Computed values

Mn₅PtCoFe in #25 by PBEsol+DMFT -> largest paramagnetic-state d-shell local moment at long times 2.254 Bohr magnetons, max. instantaneous d moment 2.869 Bohr magnetons
Zr₂Hf₂S₇Se in #156 by HSE06+D3 -> average electron effective mass 0.65 m_e
Au₄NbMg₃ in #123 by HSE -> density of states N(E) averaged over approximately E_F ± 0.2 eV 0.361 states/eV per atom
NbTa₅S₈ in #6, at 4.5 GPa by r²SCAN -> volume per atom 18.5 Å³ per atom
sphalerite-type CdSe, +2.25% uniaxial strain along [111], other dimensions held by GGA-PBEsol -> average electron effective mass 0.05 m_e; vs experimental value: CdSe (F-43m): electron mass = 0.119 m_e (film, doped, 10.5 nm, 4.2 K, cyclotron resonance)
NiAl2Cu3 in Pmmm by GGA-PBEsol -> theoretical density 7.030 g/cc, average nearest-neighbor distance ⟨d_NN⟩ 2.486 angstrom, length of lattice vector a 2.908 angstrom, cell length b 2.929 angstrom, length of lattice vector c 8.412 angstrom, mean bond length between the Al site and its 12 nearest neighbours 2.620 angstrom
Ni₂Pt₄VTa in #21 by r²SCAN -> volume per atom 14.1 Å³ per atom
Pb₂Ni₂Np in #139 by LDA -> density of states N(E) averaged over approximately E_F ± 0.4 eV 2.254 states/eV per atom, max. atomic spin moment m_s 3.923 Bohr magnetons